1. perovskite KMgF3 [Pm-3m], +1% biaxial strain in the (001) plane: GW (G0W0@LDA) computed smallest direct gap 11.87 eV
2. ordered Ba₀.₅Sr₀.₅HfO₃ [No. 123]: DFT-PBE computed smallest direct gap 4.059 eV
3. Cd₂ZnSeTe₂ [No. 156], +1.5% equibiaxial strain in (0001), other strain components zero: HSE06@PBE computed smallest direct gap 1.113 eV
4. willemite-II Si₃N₄: PBE+D3 computed smallest direct gap 4.224 eV [expt.: Si3N4 (c (cubic), Fd-3m): band gap 4.8 eV]
5. Sn2SO, sheet, -2% biaxial strain in its plane: HSE06@PBE computed smallest direct gap 1.986 eV
6. ordered In₀.₇₅Sc₀.₂₅N [No. 156]: DFT-HSE06 computed smallest direct gap 1.384 eV
7. ordered Sn₀.₅Si₀.₅O₂ [No. 65], +1% equibiaxial strain in (010), other strain components zero: GW (G0W0@LDA) computed smallest direct gap 3.932 eV
8. ordered In₀.₁₂₅Ga₀.₇₅Al₀.₁₂₅N [No. 8], +1.5% uniaxial deformation along [100]: HSE06@PBE computed smallest direct gap 2.627 eV
9. PbCdS₂ [No. 140], P = 1.5 GPa: PW91 (remark: doubtful: the gap is so narrow that the bands may be crossed or inverted) computed smallest direct gap 0.069 eV
10. ZrO2 [P42/nmc], +3.6% biaxial strain in the (001) plane: DFT-PBE computed smallest direct gap 3.445 eV [expt.: ZrO2 (tetragonal, P42/nmc): smallest direct gap 5.87 eV (film, nanostructure, 5 nm layers in Al2O3 nanolaminate, Al2O3 absorption subtracted, optical transmission and reflection)]
11. ordered In₀.₅Ga₀.₅S₀.₅Se₀.₅, isolated sheet: HSEsol computed smallest direct gap 2.272 eV
12. clinocervantite (SbO₂): optB88-vdW computed smallest direct gap 1.873 eV [expt.: SbO2 (Pna21): band gap 3.26 eV (powder, UV-vis absorption at room temperature)]